DFT results

At the Boltzmann equation in r²SCAN+rVV10 level, ordered Mg0.2Zn0.8S (Cmc21, no. 36) shows a r2SCAN BTE coherent share of κ_lat at room temperature of 1.61 %, a κ_L anisotropy (max/min) at room temperature from the r²SCAN phonon BTE of 1.32, a lattice thermal conductivity along the least conductive direction at room temperature (BTE, r2SCAN) of 14.32 W/m-K, an average frequency-normalised phonon linewidth at room temperature (Boltzmann transport, r2SCAN) of 1.43 % and a direction-averaged lattice thermal conductivity κ_L at room temperature from dispersion-corrected r2SCAN of 16.8 W/m-K.

At the r²SCAN+rVV10 level, Al2PbTe4 (I422, no. 97) shows an average volume per atom of 32.0 Å3/atom.

According to r²SCANh, Ge4SiO4Te2S4 (I-4) has a net magnetic moment μ of 0.00 μB/atom.

According to G0W0 from r²SCAN, Al4Co2O9 (P-3c1, no. 165) has a calculated minimum direct band gap (G0W0+SOC) of 3.50 eV and a calculated difference between the direct and fundamental band gaps (G0W0+SOC) of 0.00 eV.

According to Boltzmann equation in r²SCAN, W3La2O12 (C2/c, no. 15) has a r2SCAN BTE coherent share of κ_lat at room temperature of 21.31 % and a mean fractional phonon linewidth ⟨Γ/ω⟩ at room temperature from r²SCAN of 2.9 %.

According to B3LYP, SnTi3O8 (P2/m, no. 10) has an electronic part of the relative permittivity (ε_el) of 4.65, a lowest Γ-point optical vibrational wavenumber of -72 cm^-1 and a highest zone-centre phonon wavenumber with the longitudinal-optical (LO) correction of 780 cm^-1.

According to r²SCAN+U, Rh2GaFeO6 (R3, no. 146) has a calculated E_P at the smallest direct gap of 0.02 eV, a calculated absorption onset relative to the band gap of 0.08 eV, a Δn at 589 nm of 0.245 and a n at 589 nm of 3.29.

According to r²SCAN, MoHfN (P4/nmm, no. 129) has a shear modulus of 157 GPa and a Young's modulus of 395 GPa.

According to r²SCAN, Al4B9 (R-3m, no. 166) has a shear modulus of 124 GPa and a Young's modulus of 307 GPa.

According to r²SCANh, ZnTi2MoO8 (P2/c) has a net magnetic moment μ of 0.00 μB/atom.

According to r²SCAN, CuLi2Sb (F-43m, no. 216) has a bulk modulus B of 57 GPa.

At the r²SCAN+U level, VMg4O5 (R-3m, no. 166) shows a net magnetic moment μ of 0.00 μB/atom.

At the r²SCAN level, MgHfB2O6 (R-3, no. 148) (temperature: 300) shows a κ_L along the highest-κ direction at room temperature (r2SCAN, BTE) of 9.98 W/m-K, a Tr(κ_L)/3 of the isotopically pure material at room temperature (BTE, r2SCAN functional) of 9.43 W/m-K, a Γ_4ph/Γ_total of heat-carrying phonons at room temperature (r2SCAN, BTE) of 3.8 %, a Λ_50 at room temperature (phonon BTE, r2SCAN) of 40.5 nm, an a-axis lattice thermal conductivity at room temperature (r2SCAN, phonon BTE) of 9.98 W/m-K and a lattice contribution to the thermal conductivity along b at room temperature (Boltzmann transport, r2SCAN meta-GGA) of 9.98 W/m-K.

According to r²SCAN, the (11-2) surface of Li5SiSb4 (C2/m) has a surface energy γ of 0.35 J m⁻².

At the anisotropic Eliashberg theory in r²SCAN level, Zr7N6H2 (R-3m, no. 166) shows an anisotropic Eliashberg T_c (r2SCAN) of 8.4 K.

At the r²SCAN level, InZnCu5Zr3 (R3m, no. 160) shows a formation energy of -0.21 eV per atom.

According to HSE, V2BiGdO8 (I-4m2, no. 119) has a Λ_50 at room temperature (phonon BTE, HSE06) of 8.3 nm and a relative weight of the four-phonon channel in the scattering of phonons that carry heat, from HSE06-based Boltzmann transport at room temperature of 17.2 %.

At the r²SCAN+U level, GaMnCsF7 (C2, no. 5) shows a shear modulus of 29 GPa and a Young's modulus of 72 GPa.

At the r²SCAN level, Ti2CoCu (Fm-3m) shows a largest atomic magnetic moment of 1.56 μB, a magnetization of 0.01 T, an absolute DOS spin polarization at E_F of 52 % and an energy gain of the FM state over the most stable alternative spin configuration of 112 meV per magnetic atom.

According to r²SCAN+U, Ni3NaO6 (C2/m, no. 12) (remark: the magnetic order is undecided) has a largest atomic magnetic moment of 0.93 μB, a magnetization of 0.10 T and an energy gain of the FM state over the most stable alternative spin configuration of 0.0 meV per magnetic atom.

At the Boltzmann equation in the hybrid HSE06 level, VCuLi2S4 (P-42m, no. 111) (temperature: 300) shows an orientationally averaged κ_ph at room temperature from the BTE with HSE06 force constants of 5.47 W/m-K, a lowest directional lattice thermal conductivity at room temperature from the Boltzmann transport equation with HSE06 of 3.21 W/m-K, a max/min LTC anisotropy at room temperature (DFT-HSE06 + BTE) of 3.11, a phonon ⟨Γ/ω⟩ at room temperature (HSE06, BTE) of 2.80 % and a κ_C/(κ_P + κ_C) at room temperature (phonon BTE, HSE06) of 1.75 %.

According to Boltzmann equation in r²SCAN+rVV10, CuSbTe2 (P3m1) has a r2SCAN BTE coherent share of κ_lat at room temperature of 7.99 %, a κ_L anisotropy (max/min) at room temperature from the r²SCAN phonon BTE of 1.50, a lattice thermal conductivity along the least conductive direction at room temperature (BTE, r2SCAN) of 1.03 W/m-K, an average frequency-normalised phonon linewidth at room temperature (Boltzmann transport, r2SCAN) of 4.34 % and an average lattice thermal conductivity at room temperature from the Boltzmann transport equation with r2SCAN of 1.37 W/m-K. In the lab, CuSbTe2 (phase not stated) shows a thermal conductivity of 1.34 W/(m K).

At the strained cells' levels (r²SCAN, without spin-orbit coupling) level, Pt4Ge3SiTe4 (R3) (temperature: 300, bands: hse06, carriers: holes, doping: 19) shows a deformation potential constant for holes of 2.5 eV.

According to r²SCAN, Ta7HfGe8As7Se (Pm, no. 6) has a density ρ of 10.60 g/cm3, a decomposition energy ΔE_d (compound minus competing phases) of 55 meV per atom, an E_coh per atom of 5.27 eV per atom and a N(E_F) of 0.23 per eV per atom.

At the r²SCAN+rVV10 level, Li2TiSe3 (C2/m) shows an average volume per atom of 18.8 Å3/atom.

According to HSE, CdSe (P42/mnm, no. 136) has a calculated E_g^dir of 1.65 eV, a density ρ of 5.22 g/cm3 and a decomposition energy ΔE_d (compound minus competing phases) of 33 meV per atom. When CdSe (P63mc) is measured, the band gap is 1.7 eV (bulk). When CdSe (hexagonal 6mm, P63mc) is measured, the density is 5684 kg/m³.

According to HSE, K3GeBS5 (P-1) has a calculated bandgap of 3.71 eV.

According to r²SCAN+U, Ti2Th2O7 (Fd-3m, no. 227) has a net magnetic moment μ of 0.00 μB/atom.

According to r²SCAN+D4, ω-Zr has a bulk modulus B of 98 GPa. In the lab, Zr (P6/mmm) shows a bulk modulus of 90 GPa (synchrotron X-ray diffraction).

According to r²SCAN, of the electrons alone, at long wavelengths, Ti2MgO5 (Cmc21, no. 36) has a double refraction of 0.124 and an optical refractive index of 2.212. In experiments on Ti2MgO5 (Cmcm), the refractive index is 2.23 (at 589 nm, greatest principal value).

At the PBE0 level, BiBO3 (P21/c, no. 14) shows a calculated E_g^dir of 5.38 eV, a density ρ of 6.70 g/cm3 and a decomposition energy ΔE_d (compound minus competing phases) of 6 meV per atom.

According to r²SCAN+rVV10, a (01-12) slab of GaInPtCa2As3 (P-3m1, no. 164) (remark: perhaps lowered by a distortion) has a surface energy γ of 0.91 J m⁻².